TaWCoBi (Cmcm, No. 63)
functional: r2SCAN meta-GGA
energy of formation: 0.01 eV per atom

RhAuGa₃ (P3m1, No. 156)
functional: r2SCAN meta-GGA
energy of formation: -0.42 eV per atom

CaVO₃ (R-3c, No. 167)
functional: GGA-PBEsol
energy of formation: -2.84 eV per atom

alpha-stannous tungstate
functional: r²SCAN+U
energy of formation: -1.97 eV per atom
experimental value: SnWO4 (phase not stated): formation enthalpy -1163 kJ/mol, or -2.009 eV/atom (298 K)

Nd₂Ni₂Sn (Immm, No. 71)
functional: GGA-PBEsol
energy of formation: -0.53 eV per atom

Cr₉Si₂O₁₅(CH₃)₂(BO₃) (P3, No. 143)
functional: r²SCAN+U+rVV10
energy of formation: -1.97 eV per atom

TaMoTe₂S₂ (R-3m, No. 166)
functional: optB86b-vdW
energy of formation: -0.67 eV per atom

orthorhombic platinum silicide (Pnma, No. 62)
functional: r²SCAN+rVV10
energy of formation: -0.69 eV per atom
experimental value: formation enthalpy -120 kJ/mol (298.15 K)

Na₄Hf₃Be₈ (R-3m, No. 166)
functional: r²SCAN+rVV10
energy of formation: 0.01 eV per atom

Cu₂MgSiTeSe₃ (Cm, No. 8)
functional: r2SCAN meta-GGA
energy of formation: -0.56 eV per atom

Rh2BiTe (P-6m2)
functional: r2SCAN meta-GGA
energy of formation: -0.27 eV per atom

ScNiAl (P-62m)
functional: r2SCAN meta-GGA
energy of formation: -0.64 eV per atom

K₂Ni₉B₆ (R-3c, No. 167)
functional: r2SCAN meta-GGA
energy of formation: -0.14 eV per atom

Li₂RhBi (F-43m, No. 216)
functional: r²SCAN+rVV10
energy of formation: -0.39 eV per atom

TiGe₃O₈ (C2/m, No. 12)
functional: r2SCAN meta-GGA
energy of formation: -2.17 eV per atom

Hf3Au4Sn4 (Cm)
functional: r2SCAN meta-GGA
energy of formation: -0.41 eV per atom

PtGaSi (R-3m)
functional: r2SCAN meta-GGA
energy of formation: -0.54 eV per atom

Re₇CN₂ (Amm2, No. 38)
functional: r2SCAN meta-GGA
energy of formation: -0.09 eV per atom

Na7SrAl8O15N (P1)
functional: r2SCAN meta-GGA
energy of formation: -2.72 eV per atom

LiScSe₂ (R-3m, No. 166)
functional: r2SCAN meta-GGA
energy of formation: -1.83 eV per atom

CsBa2AgHg2Te2Se2F2 (Cm)
functional: r2SCAN meta-GGA
energy of formation: -1.73 eV per atom

sulvanite Cu₃VS₄
functional: r²SCANh
energy of formation: -0.75 eV per atom

Sc3AsTe (P4/nmm)
functional: r2SCAN meta-GGA
energy of formation: -1.18 eV per atom

TiNi₄As₂ (P4₂/mnm, No. 136)
functional: r2SCAN meta-GGA
energy of formation: -0.43 eV per atom

LiSr₂(SO₄)₂(OH) (P3₁, No. 144)
functional: r2SCAN meta-GGA
energy of formation: -2.22 eV per atom

BiScO₃ (bismuth scandate) (R3c, No. 161)
functional: r2SCAN meta-GGA
energy of formation: -2.54 eV per atom

TcIn₁₅Al₁₆Sb₃₁Se (Cm, No. 8)
functional: r²SCAN+rVV10
energy of formation: -0.18 eV per atom

Ni₅Ga₂O₈ (Immm, No. 71)
functional: HSE06 hybrid DFT
energy of formation: -1.58 eV per atom

Ag₆(SO₄)(SeO₄)F₂ (F-43m, No. 216)
functional: r²SCAN+rVV10
energy of formation: -0.83 eV per atom

PbThCl₆ (P-31c, No. 163)
functional: r²SCAN+rVV10
energy of formation: -2.09 eV per atom

Ni5Pd2 (Ibam)
functional: r2SCAN meta-GGA
energy of formation: 0.10 eV per atom

Co₄Ge₃Sb₆Se₃ (R-3, No. 148)
functional: r²SCAN+rVV10
energy of formation: -0.20 eV per atom